Simulation summary

Within evGW0@r2SCAN, chalcopyrite magnesium silicon arsenide is found to have a theoretical largest gap near EF of 1.487 eV and a theoretical E_gap (HOMO-LUMO) of 1.487 eV. As measured, MgSiAs2 (I-42d) has an optical gap of 1.83 eV (at an unstated temperature). Zn8S3Se3Te2 [P3m1] was studied in DFT (r2SCAN), where its theoretical largest gap near EF equals 0.819 eV and its theoretical E_gap (HOMO-LUMO) equals 0.819 eV. An As_Se center (next to 1 Cd and 3 Zn) in Cd3Zn2S2Se3 [Cm] (1/9 substitution) was studied in B3LYP (remark: doubtful: a missing or small moment may come from starting with too little spin, or none), where its theoretical largest gap near EF equals 1.362 eV, its M_tot per cell equals 0.000 μB and its largest atomic spin magnetic moment equals 0.000 μB. Within DFT-PBEsol, a Ga_Cd center in CdZn3Se3Te [R3m] (1/4 substitution) is found to have a theoretical largest gap near EF of 0.590 eV and a theoretical E_gap (HOMO-LUMO) of 0.000 eV. Within hybrid DFT (HSE06), NiTa2O6 (nickel tantalate) [P4_2/mnm] is found to have a theoretical largest gap near EF of 4.299 eV, a theoretical E_gap (HOMO-LUMO) of 4.299 eV and a largest atomic spin magnetic moment of 1.759 μB. When NiTa2O6 (P42/mnm) is measured, the ordered moment is 1.93 μB (tri-rutile, for Ni, 2 K, neutron powder diffraction). Within vdW-DF2, a P_S center (next to 2 Hg and 2 Zn) in HgZn5S3Se3 [Pm] (1/6 substitution) is found to have a theoretical largest gap near EF of 0.381 eV and a theoretical E_gap (HOMO-LUMO) of 0.000 eV. A Re_Zr center in t-zirconium(IV) oxide (1/16 substitution) was studied in PBEsol0 (remark: doubtful), where its theoretical largest gap near EF equals 2.498 eV. Experiment gives undoped ZrO2 (tetragonal, P42/nmc) a band gap of 5.8 eV. Within DD-r2SCANH, ZnC4H2O4 [C2/c] is found to have a theoretical largest gap near EF of 7.194 eV and a theoretical E_gap (HOMO-LUMO) of 7.194 eV. Within rVV10, Ga4Al4Te3Se5 [P3m1] is found to have a theoretical largest gap near EF of 0.516 eV and a theoretical E_gap (HOMO-LUMO) of 0.516 eV. A Hg_In center in CrVO4-type indium orthophosphate (1/8 substitution) was studied in hybrid DFT (HSE06), where its theoretical largest gap near EF equals 3.366 eV, its theoretical E_gap (HOMO-LUMO) equals 0.749 eV, its M_tot per cell equals 1 μB and its largest atomic spin magnetic moment equals 0.247 μB. As measured, undoped InPO4 (orthorhombic, Cmcm) has a band gap of 4.5 eV. Rb3K2AuBi2 [R-3m] was studied in hybrid DFT (HSE06), where its theoretical largest gap near EF equals 0.793 eV and its theoretical E_gap (HOMO-LUMO) equals 0.793 eV. Within hybrid DFT (HSE06), an In_Mg center in geikielite (magnesium titanium trioxide) (1/8 substitution) is found to have a theoretical largest gap near EF of 4.958 eV and a theoretical E_gap (HOMO-LUMO) of 0.000 eV. When undoped MgTiO3 (geikielite, R-3) is measured, the band gap is 3.7 eV. Within r2SCANh, a neutral Zn_Te center (site 6 of 7) in CdZn7SeTe7 [Pm] (calculated in a cell of 32 atoms) is found to have a theoretical largest gap near EF of 0.438 eV and a theoretical E_gap (HOMO-LUMO) of 0.438 eV. ZnPbF6 [R-3] was studied in DD-PBE0 (remark: doubtful), where its theoretical largest gap near EF equals 6.140 eV. Al6AsSb5 [Cm] was studied in optPBE-vdW, where its theoretical largest gap near EF equals 0.911 eV and its theoretical E_gap (HOMO-LUMO) equals 0.911 eV. Within DD-RSH-CAM, a neutral V_Cu center in CsNa2CuO2 [I4/mmm] (calculated in a cell of 30 atoms) is found to have a theoretical largest gap near EF of 2.423 eV, a theoretical E_gap (HOMO-LUMO) of 0.777 eV, a M_tot per cell of 1 μB and a largest atomic spin magnetic moment of 0.561 μB.